Calculations on trigonal Na2Al2O(BO3)2 (space group P-31c) with r²SCAN+rVV10 yield a heat of formation of -2.80 eV per atom.
Calculations on rhombohedral Pb2GaTaO6 (space group R3) with r2SCAN yield a density of 10.01 g/cm^3, an energy above the convex hull of competing phases of 48 meV/atom and an atomisation energy per atom of 5.47 eV per atom.
With r2SCAN, we obtain for tetragonal YCd2Sn (space group P4/mmm) a phonon-limited resistivity at 300 K along the most conductive direction (r2SCAN) of 11.02 μΩ cm, a r2SCAN electrical resistivity anisotropy ratio (max/min) of 1.27, a ρ_ph(77 K) from Ziman's formula with r2SCAN of 2.36 μΩ cm, a temperature coefficient of the phonon-limited resistivity at 300 K in r2SCAN of 0.347 % per K, a Drude relaxation time at 300 K of 13.5 fs and a plasma energy ħω_p (r2SCAN) of 5.53 eV.
Calculations on guyanaite (chromium oxyhydroxide) (space group Pmn21) with a learned potential, Reuss's bound at 300 K, on a structure that the potential relaxed and DFT didn't yield a MLIP-predicted bulk modulus (Reuss average) at 300 K of 185.1 GPa. Experiment gives CrO(OH) (Pmn21) a bulk modulus of 191 GPa (300 K, synchrotron X-ray diffraction to 6.2 GPa).
With r²SCAN, at 0 K, by one route, we obtain for GeF2 (space group P212121) a P_sp of 0.0 μC/cm².
Calculations on monoclinic BaWO2F4 (space group Cm) (gap: HSE06, wavelength: 589, thickness: 500) with r²SCAN with independent particles and HSE06's gap, at long wavelengths yield an index of refraction n(λ → ∞) at the independent-particle level of 1.72 and a Δn(ω→0) in the IPA of 0.192.
With r²SCAN+rVV10, we obtain for orthorhombic SbF3 (antimony trifluoride) (space group P212121) a wavenumber of the most intense Raman band of 492 cm⁻¹, a Raman scattering efficiency of the strongest peak above 50 cm⁻¹ of 247.6 10⁻⁹ per cm and steradian, a total Raman dS/dΩ (non-LO modes with ω > 50 cm⁻¹) of 554.1 10⁻⁹ per cm and steradian, an area fraction of the most intense Raman band among all bands above 50 cm⁻¹ (excluding longitudinal modes) of 45 % and a frequency of the highest optical mode at q = 0 neglecting LO–TO splitting of 586 cm⁻¹.
Calculations on hexagonal CaMgCu3Zn (space group P-6m2) with r2SCAN yield an RMS Fermi velocity v_F,rms of 8.58 10⁵ m/s.
With HSE06, we obtain for monoclinic BaScInBr6 (space group P21) a calculated smallest valence-to-conduction band separation at the same k-point of 3.56 eV.
Calculations on rhombohedral Zr2Ta3Al (space group R-3c) with r²SCAN with the coupling to phonons yield a r2SCAN Sommerfeld coefficient of 28.09 mJ/(mol K²).
Calculations on Sr4Bi2O (space group I4/mmm) with HSE06 yield a calculated smallest valence-to-conduction band separation at the same k-point of 1.60 eV.
With HSE06, we obtain for monoclinic SrCuSbOSe2 (space group P21/m) a calculated smallest valence-to-conduction band separation at the same k-point of 2.06 eV.
With r²SCAN+rVV10, averaged at 300 K, we obtain for tetragonal BaPb4Se5 (space group I4/mmm) an avg. m_h* of 0.27 m_e.
Calculations on VPtAl (space group F-43m) with PBE yield a mean atomic volume of 17.0 Å³/atom.
With evGW0 from PBE, we obtain for rhombohedral RbLiSn2O3 (space group R-3c) a minimum direct band gap (evGW0) of 3.35 eV.
With r2SCAN, we obtain for Ba2BiScO6 (space group Fm-3m) a mean refractive index change per unit pressure of -3.06 10⁻³ per GPa, a stress-optical constant C_max of 3.42 per TPa, a max. AOFM for longitudinal acoustic waves of 1.59 10⁻¹⁵ s³/kg and a maximum n⁷p²/(ρv) for Brillouin scattering of 61.3 10⁻⁹ m² s/kg.
Calculations on zircon-type PbThV2O8 (space group I-4m2) with r2SCAN yield a heat of formation of -2.82 eV per atom.
With r2SCAN, we obtain for monoclinic HfSeS (space group P21/m) a Fröhlich electron–LO-phonon coupling constant α for the conduction band of 1.92, a Fröhlich polaron binding energy for electrons of 55.1 meV, a Fröhlich α_h of 1.29, a large-polaron binding energy E_p (holes) of 36.2 meV, an average energy of the polar LO modes of 28 meV and a high-frequency relative permittivity used in polaron modelling of 7.78.
With phonons alone in PBEsol, at 300 K, we obtain for tetragonal HfTe (space group P4/nmm) an electron mean free path at 300 K of 5.0 nm.
With r2SCAN, we obtain for trigonal LiZnGa (space group P-3m1) a heat of formation of -0.20 eV per atom.
With PBEsol with the coupling to phonons, we obtain for rhombohedral Ti2H5 (space group R-3m) an electronic heat capacity coefficient γ_el of 8.66 mJ/(mol K²).
With r2SCAN, we obtain for cubic Bi2CdS4 (space group Fd-3m) a heat of formation of -0.51 eV per atom.
With r²SCAN with spin-orbit coupling, by independent particles and with the shift to HSE06's gap, at long wavelengths, we obtain for dolomite calcium magnesium carbonate (space group R-3) (gap: HSE06, wavelength: 589, thickness: 500) a static refractive index (independent-particle approximation with spin-orbit coupling) of 1.63 and an independent-particle birefringence in the long-wavelength limit including SOC of 0.170.
Calculations on AlVO4 (space group P-1) with HSE06 yield a calculated bandgap energy of 4.72 eV.
Calculations on monoclinic ThZrBr8 (space group C2) with r²SCAN+rVV10 yield a calculated Kane parameter E_p for the transition across the lowest direct bandgap of 0.03 eV.
Calculations on orthorhombic RbAsSe2 (space group Pbcm) with r²SCAN+rVV10 yield a density of 4.25 g/cm^3 and an atomisation energy per atom of 3.03 eV per atom.
With r²SCAN+D4, we obtain for trigonal AlSiSe3 (space group P-31m) a heat of formation of -0.72 eV per atom.
With r2SCAN, we obtain for tetragonal MoReAl2Ge2 (space group P4mm) a magnetic moment of 0.00 μB/atom.
With r²SCAN+D4, we obtain for orthorhombic ZnIBr (space group Pmmn) (remark: or more) a m_h* along the heaviest direction of 50 m_e.
With HSE06, we obtain for BaB4O7 (space group Pnma) a calculated smallest valence-to-conduction band separation at the same k-point of 8.59 eV.
With an independent-particle absorption spectrum (r²SCAN, shifted to HSE06's gap), we obtain for SbOBr (space group P21/m) an electronic contribution to the relative permittivity at the independent-particle level of 4.51, a polarization anisotropy of the absorption onset of 1.06 eV, a birefringence at 350 nm of 0.863, a n at 350 nm of 2.47 and a calculated absorption onset relative to the band gap of 0.16 eV.
With r2SCAN, we obtain for cubic Ca3In (space group Pm-3m) a mean atomic volume of 33.0 Å³/atom.